First-principles data

We ran HSE06+D3 on Ga2TeSe in #186 and found that its computed band-gap energy is 1.05 eV. As measured, GaTe0.5Se0.5 (alloy, monoclinic, C2/m) has a band gap of 1.8 eV (nanostructure, photoluminescence).

When Sr5O4 in #129 is calculated with r²SCAN+rVV10, the elastic shear modulus is 42 GPa and the Young's modulus of elasticity is 103 GPa.

When Ho3Cu2Si4 in #189 is calculated with r2SCAN, the theoretical density is 7.38 g/cm^3, the energy above the convex hull of competing phases is 9 meV atom⁻¹ and the density of states at the Fermi level is 0.41 per eV per atom.

We ran r2SCAN on RaCu2ThS4 in #12 and found that its magnetization M is 0.00 Bohr magnetons per atom.

When the (10-10) surface of V3Se4 in #176 is calculated with PBEsol, the γ_surf is 0.66 J/m^2.

We ran r2SCAN on the (110) surface of Gd3ZrO5N in #36 and found that its ionization energy is 4.15 eV.

We ran r²SCAN+rVV10 on Ag8Cd3MnGe4Te8Se8 in #5 and found that its theoretical density is 5.84 g/cm^3, its energy above the convex hull of competing phases is 42 meV atom⁻¹ and its cohesive energy is 3.07 eV atom⁻¹.

When LiZn2InO4 in #139 is calculated with r2SCAN, the E_form is -1.73 eV atom⁻¹.